Calculated properties

## tetragonal Ni3Mn2Fe (space group P4mm, tetragonal)
MACE-MPA-0 (machine-learned potential) results
remark: without LO-TO splitting
top zone-centre optical mode: 228 cm⁻¹

## cubic SnO (space group Fm-3m, cubic)
CHGNet 0.3.0 (machine-learned potential) results
atomic volume: 17 Å³ per atom
observed: SnO (P4/nmm): volume 17.46 Å³/atom (diffraction)